Crystal & Symmetry & System & observed & Functional & Remark & Result \\
\hline
Si3Ge5 & P-43m, No. 215 & - & - & PBEsol & - & volume 21.8 Å³ per atom \\
(11-20)-oriented CoPt2NiSi2 surface & R3m, No. 160 & 7.7 Å film & - & PBEsol & - & density of states within about 0.2 eV of the Fermi level 0.634 states/eV per atom; spin polarisation near the Fermi level -25.26 %; largest spin moment on one atom 0.893 μB \\
HfS2 & P63mc, No. 186 & neutral H_i, 24-atom cell, Hf-rich & - & vdW-DF2 & doubtful: it includes the strain energy of another functional's geometry & formation energy 1.15 eV \\
CuPt-type Ga2AsSb & - & - & - & LDA & doubtful: it includes the strain energy of another functional's geometry & formation energy -0.18 eV per atom \\
CsCl-type CsI & Pm-3m & - & band gap = 6.4 eV & PBE0@PBE & - & calculated smallest direct gap 5.786 eV \\
HgZnSe2 & P3m1, No. 156 & Sb_Se (next to 3 Hg and 1 Zn), 1 in 16 & - & r²SCAN & - & lattice constant a 4.154 Å; lattice constant c 14.06 Å; mean distance from the doped site to its 4 nearest neighbours 2.666 Å; change in volume per atom 0.640 % \\
rhombohedral BiFeO3 & R3c, No. 161 & - & ordered moment = 4.11 μB (rhombohedrally distorted perovskite, single crystal, for Fe) & HSE06 & - & calculated widest gap near the Fermi level 3.495 eV; calculated gap between filled and empty levels 3.495 eV; largest spin moment on one atom 3.928 μB \\
(1 0 0)-oriented HfNiGeSi surface & Pmn21, No. 31 & 5.8 Å film & - & MACE-MPA-0 (machine-learned potential) & - & surface energy 1.36 J/m² \\